DFT results

Q: What does perturbation theory (r²SCAN) give for SnAs₂ (Pbam, #55) (temperature: 900, bands: hse06, carriers: electrons, doping: 19)?
A: The AMSET input high-frequency relative permittivity is 14.4.

Q: What does DFT-r2SCAN give for K2TaSbO6 (P23)?
A: The κ_L along the highest-κ direction at 300 K (r2SCAN, BTE) is 1.38 W/(m·K).

Task: estimate the Boltzmann equation in PET-MAD, on a structure that the potential relaxed and DFT didn't result for rhombohedral LAO (temperature: 300, grain: 20).
Answer: proportion of lattice thermal conductivity due to interband phonon tunnelling at 300 K (Boltzmann transport, machine-learned interatomic potential) 6.88 %, four-phonon scattering fraction for heat-carrying phonons at 300 K (BTE, MLIP) 6.6 %, phonon mean-free-path at a normalised accumulated thermal conductivity of 0.5 at 300 K (Peierls–Boltzmann equation, ML interatomic potential) 5.1 nm, a-axis lattice thermal conductivity at 300 K (BTE, machine-learned potential) 11.25 W/(m·K), lattice thermal conductivity along the b axis at 300 K from the Boltzmann transport equation with a machine-learning potential 11.25 W/(m·K) and κ_L along c at 300 K (MLIP-BTE) 12.95 W/(m·K)
In the lab, LaAlO3 (R-3c) shows a thermal conductivity of 9 W/(m K) (295 K) and a thermal conductivity of 11.5 W/(m K) (295 K, dc heated bar).

Q: What does DFT-r2SCAN give for ZnAl₂SnAs₄ (Pmn2₁, #31)?
A: The mass per unit volume is 4.65 g/cm^3, the E_hull (compound itself excluded from the hull) is 14 meV/atom and the cohesive energy of the solid is 3.34 eV atom⁻¹.

Q: What does DFT-r2SCAN give for Cu2FeInSe4 (P-4m2)?
A: The calculated VBM–CBM gap is 0.5 eV.

Q: What does G0W0 from r²SCAN give for TlBa₂NbO₆ (R-3, #148)?
A: The G0W0 Fermi surface complexity factor for electrons is 2.9, the G₀W₀ conduction-band effective mass in the light-mass direction is 0.34 m_0, the largest principal electron effective mass (G₀W₀) is 0.35 m_0, the assured G₀W₀ conduction-band complexity factor is 2.9 and the assured m*_DOS,e (G₀W₀) is 0.70 m_0.

Q: What does DFT-r2SCAN give for Li₉O₄ (P-31m, #162)?
A: The G is 64 GPa and the modulus of elasticity is 149 GPa.

Task: estimate the r²SCAN+rVV10 result for ordered In₀.₂₅Ga₀.₇₅S (P6₃/mmc, #194).
Answer: κ_L along the highest-κ direction at 300 K (r2SCAN, BTE) 14.69 W/(m·K)

Task: estimate the DFT-r2SCAN result for Fe2Co (C2/m).
Answer: bulk modulus K 196 GPa

Q: What does DFT-HSE06 give for Mg₂Be₄CO₄ (I4/mmm, #139)?
A: The calculated VBM–CBM gap is 3.4 eV.

Task: estimate the r²SCAN with the coupling to phonons result for Hf₅O₂N₅ (C2/m, #12).
Answer: γ (r2SCAN) 2.97 mJ/(mol K²)

Task: estimate the r²SCAN+U result for Ba₂CuTaO₆ (Fm-3m, #225).
Answer: bulk modulus K 150 GPa

Q: What does DFT-PBEsol give for Mg₃Al₈Si₃P₁₄ (P1, #1)?
A: The formation enthalpy is -0.5 eV atom⁻¹.

Task: estimate the DFT-r2SCAN result for aluminium sulfide (Al₂S₃) (Cc, #9).
Answer: formation enthalpy -1.2 eV atom⁻¹
In experiments on Al2S3 (P61), the formation enthalpy is -172.9 kcal/mol (298 K, combustion microbomb calorimetry).

Q: What does DFT-r2SCAN give for CaPd₄As₂ (P4₂/mnm, #136)?
A: The r2SCAN resistivity of a square wire of width 8 nm at 300 K, including any spin-orbit correction is 45.0 micro-ohm cm, the Drude relaxation time at 300 K is 8.2 fs, the electrical resistivity due to phonon scattering at 77 K in the Ziman approximation, using r2SCAN with any correction for spin-orbit interaction is 8.30 micro-ohm cm, the Drude plasma frequency calculated with r2SCAN is 3.67 eV, the temperature coefficient of the phonon-limited resistivity at 300 K (r2SCAN, with any spin-orbit correction) is 0.351 % per K and the ratio of worst-direction to best-direction resistivity in r2SCAN, after any SOC correction is 1.64.

Q: What does DFT-HSE06 give for germanium disulfide (GeS₂) (P4₂/nmc, #137)?
A: The calculated VBM–CBM gap is 2.3 eV.
In the lab, GeS2 (amorphous) shows an optical gap of 3.15 eV.

Task: estimate the r²SCAN+rVV10 result for NbRhGe (Pnma, #62).
Answer: mass per unit volume 9.74 g/cm^3, E_hull (compound itself excluded from the hull) -111 meV/atom, cohesive energy of the solid 6.24 eV atom⁻¹ and D(E_F) 0.19 per eV per atom

Task: estimate the DFT-r2SCAN result for YSc₂Se₃ (P-3m1, #164).
Answer: average volume per atom 22 Å^3/atom

Q: What does DFT-HSE06 give for Tl₃InSe₄ (I-42m, #121)?
A: The calculated minimum direct band gap is 1.12 eV.

Q: What does r²SCAN+U+rVV10 give for scacchite (MnCl2) (R-3m) (temperature: 300)?
A: The relative weight of four-phonon processes in the scattering of heat-conducting phonons at 300 K (r2SCAN+U Boltzmann transport) is 10.0 % and the r2SCAN+U BTE phonon MFP at 50% thermal conductivity accumulation at 300 K is 15.3 nm.

Task: estimate the DFT-r2SCAN result for ScGeO (P4/nmm, #129).
Answer: G 51 GPa and modulus of elasticity 131 GPa

Task: estimate the r²SCAN, static, by perturbation theory result for Pb2ZrGeO6 (R3m).
Answer: static SHG coefficient d for parallel polarizations in the optimal direction 2.09 pm/V and static Kurtz–Perry coefficient d_KP 1.61 pm/V

Task: estimate the DFT-r2SCAN result for beta-diniobium carbide.
Answer: calculated VBM–CBM gap 0.0 eV
Experiment gives NbC0.5 (alloy, orthorhombic) a band gap of 0 eV (a metal, no gap).

Q: What does phonons alone in r²SCAN, at 300 K give for Ti4ZnC3 (P63/mmc) (spin-orbit: if heavy)?
A: The electron-phonon resistivity ρ_e-ph at T = 300 K is 23.44 micro-ohm cm and the electronic mean free path ℓ at T = 300 K from r²SCAN, with any spin–orbit coupling correction included is 10.7 nm.